DFT results

In experiments on AlTi3 (P63/mmc), the volume is 16.72 Å³/atom (300 K, diffraction). Calculations on D019 AlTi$_{3}$ with PBEsol yield a volume of 16 Å³/atom. With r²SCAN+rVV10, we obtain for orthorhombic Bi$_{2}$Pu [Cmcm] a volume of 30 Å³/atom.